Crystal & Symmetry & System & expt. & Functional & Remark & Result \\
\hline
Cu2ZnGeSe4 & I-4 & - & - & HSE & - & ΔEf -0.51 eV per atom \\
K2TiFCl4 & P4/mmm & - & - & r²SCAN & - & cell volume per atom 26.2 Å³ per atom \\
Sc2AsBi & P4/mmm & - & - & MS2 & - & theoretical bandgap 0.00 eV \\
PbLa2I2 & R-3m & under biaxial strain of +1% in the (001) plane, other dimensions fixed & - & GW (G0W0 from r²SCAN) & - & onset energy of strong light absorption (abs. coeff. 10/μm) 1.042 eV; reflectance at 589 nm 26.39 %; refractive index at a wavelength of 589 nm 2.491; absorption index k at 589 nm 1.161; refractive index at a wavelength of 193 nm 1.644; absorption index k at 193 nm 1.653 \\
BiTlCl6 & R-3m & - & - & HSE & - & ΔEf -0.64 eV per atom \\
TiZn2Al5 & C2/m & +1% biaxial strain in the (010) plane & - & optPBE-vdW & - & D(E) averaged from about 0.2 eV below to about 0.2 eV above EF 0.333 states/eV per atom \\
Cu5Pd4 & I4/mmm & - & - & MACE-MPA-0 (machine-learned potential) & - & elastic stiffness constant C44 85.00 GPa; VRH Poisson's ratio 0.350; isotropic aggregate VP 4.561 km s⁻¹; shear sound speed (polycrystalline) 2.192 km s⁻¹; Debye temperature derived from elastic moduli 306.9 K \\
PbRhSc3Y3Si & P-6 & -3.6% (0001) biaxial strain & - & GGA-PBEsol & - & E(ε) − E(0) 20.17 meV atom⁻¹; mean in-plane stress σ∥ (positive = tensile) -3.776 GPa \\
S & C2/c & - & - & r²SCAN & - & electron band mass 0.54 m_0 \\
fcc Cu & - & - & volume 11.81 Å³/atom (diffraction) & WC & - & cell volume per atom 11.5 Å³ per atom \\
Ni2Pd2PtFe2 & C2/m & - & - & TM & doubtful: it includes the strain energy of another functional's geometry & ΔEf -0.07 eV per atom \\
Ir2MgO6 & P-42_1m & - & - & N12 & - & cell volume per atom 10.5 Å³ per atom \\
V3TaTi2C4 & P-3m1 & at 16 GPa & - & mBEEF & - & theoretical bandgap 0.00 eV \\
ScYCO & P6_3mc & - & - & GGA-PBEsol & doubtful & ε∞ (isotropic average) 8.934; direction-averaged n(0) 2.989 \\
Cd3MgSeTe3 & Amm2 & - & - & HSE & - & cell volume per atom 33.2 Å³ per atom \\
C2H8N2 & P2_1/c & - & volume 7.62 Å³/atom (296 K, diffraction) & r²SCAN+D3(BJ) & - & cell volume per atom 6.8 Å³ per atom \\